Benchmark for C10H10FeN4O10 (P-1)

### Volume
| source | value | notes |
|---|---|---|
| r2SCAN+rVV10 | 9.62 Å³/atom | calculated |
| rVV10 | 9.949 Å³/atom | calculated |
| LDA+U | 8.706 Å³/atom | calculated |
| measured | 10.39 Å³/atom | 298 K, diffraction |